Computed values

Q: What does rev-vdW-DF2 give for zirconium(IV) molybdate (P-3m1)?
A: The atomic volume is 16 Å3/atom.
As measured, ZrMo2O8 (C2/c) has a volume of 13.00 Å³/atom (diffraction).

Task: estimate the r2SCAN result for C15 Be2Ta.
Answer: atomic volume 11 Å3/atom

Task: estimate the r2SCAN result for Al5Cu2Th (Immm).
Answer: atomic volume 17 Å3/atom

Task: estimate the r2SCAN result for RuSc2 (I4/mmm).
Answer: atomic volume 20 Å3/atom